According to HSE06, trigonal copper zinc beryllium oxide Cu₂₀Zn₃Be₇O₄₀ in P3m1 has a theoretical energy gap of 1.32 eV. According to HSE06, orthorhombic silver fluoride AgF₂ in Pna2₁ has a theoretical energy gap of 2.54 eV. When AgF2 (alpha-AgF2, Pbca) is measured, the band gap is 2.2 eV (ceramic, spectroscopic ellipsometry). At the HSE06 level, trigonal NiCoMnMo₄B₇N₇Se₂S₆Cl₆ in P3 shows a theoretical energy gap of 1.68 eV. According to r2SCAN+U, orthorhombic copper rhodium oxide CuRh₂O₄ in Pnma has a theoretical energy gap of 0.40 eV. According to HSE06, rhombohedral NaIO₃ in R3c has a theoretical energy gap of 3.96 eV. At the HSE06 level, Rb₂Ni(SO₄)₂·6H₂O Tutton salt shows a theoretical energy gap of 6.36 eV. At the r²SCAN level, DyMn2Co3 in P6/mmm (remark: 4f levels left out) shows a theoretical energy gap of 0.00 eV. According to r2SCAN+rVV10, RuSnSi2As5 in P4mm has a theoretical energy gap of 0.00 eV. According to HSE06, pyrochlore Tm₂Ge₂O₇ (remark: 4f levels left out) has a theoretical energy gap of 5.39 eV. According to r2SCAN+rVV10, NbMoMn3P5 in C2221 has a theoretical energy gap of 0.00 eV. At the r2SCAN+rVV10 level, monoclinic BPF₆ in Cm shows a theoretical energy gap of 6.97 eV. At the HSE06 level, rhombohedral palladium lead selenide PdPb₂Se in R3̄m shows a theoretical energy gap of 0.00 eV. At the r2SCAN+U level, tetragonal Fe₂SiO₄ in I4̄2d shows a theoretical energy gap of 2.15 eV. At the HSE06 level, MgSiF6 in Pn-3 shows a theoretical energy gap of 10.29 eV. At the HSE06+D3 level, monoclinic MgGeO₂(OH)₂ in Pm shows a theoretical energy gap of 5.64 eV. At the r²SCAN level, orthorhombic intermetallic TiZnSn₆ in Pbcm shows a theoretical energy gap of 0.00 eV. According to HSE06, cubic iron molybdenum oxide Fe₃MoO₆ in Ia3̄ has a theoretical energy gap of 1.06 eV. At the r2SCAN+rVV10 level, SnMo2Se5 in P21/c shows a theoretical energy gap of 0.88 eV. At the HSE06 level, HgBF4 in R-3m shows a theoretical energy gap of 3.94 eV. At the HSE06 level, triclinic Na₂Cd₁₂Se₂S₁₃ in P1 shows a theoretical energy gap of 1.31 eV. According to r²SCAN, Mn4GaGe3 in R3 has a theoretical energy gap of 0.00 eV. According to r2SCAN+rVV10, orthorhombic ordered GaAs₀.₈P₀.₂ in C222₁ has a theoretical energy gap of 1.29 eV. Measurements on GaAs0.8P0.2 (alloy, F-43m) find a band gap of 1.62 eV (300 K). At the r²SCAN level, orthorhombic ZnGeSiO₅ in Pnnm shows a theoretical energy gap of 2.00 eV. At the r²SCAN level, tetragonal intermetallic FeCo₄ in I4/m shows a theoretical energy gap of 0.00 eV. According to r2SCANh, trigonal intermetallic Cs₂Au₂Bi in P3̄m1 has a theoretical energy gap of 1.91 eV. According to r²SCAN, orthorhombic tungsten cobalt boride WCo₂B in Cmcm has a theoretical energy gap of 0.00 eV. According to r²SCAN, Pt2CoAl in P4/mmm has a theoretical energy gap of 0.00 eV. At the HSE06 level, orthorhombic iron molybdenum oxide Fe₂MoO₆ in Cmc2₁ shows a theoretical energy gap of 3.66 eV. At the HSE06 level, cubic silver niobium fluoride AgNbF₆ in Fm3̄m shows a theoretical energy gap of 4.53 eV. At the GW (G₀W₀@HSE06) level, monoclinic cesium cadmium selenide Cs₂CdSe₃ in Cc (start: HSE06) shows a theoretical energy gap of 3.37 eV. According to r2SCAN+rVV10, hexagonal magnesium palladium antimonide MgPdSb₂ in P6₃mc (no spin) has a theoretical energy gap of 0.00 eV. At the r²SCAN level, orthorhombic calcium titanium carbide CaTiC in Cmme shows a theoretical energy gap of 0.00 eV.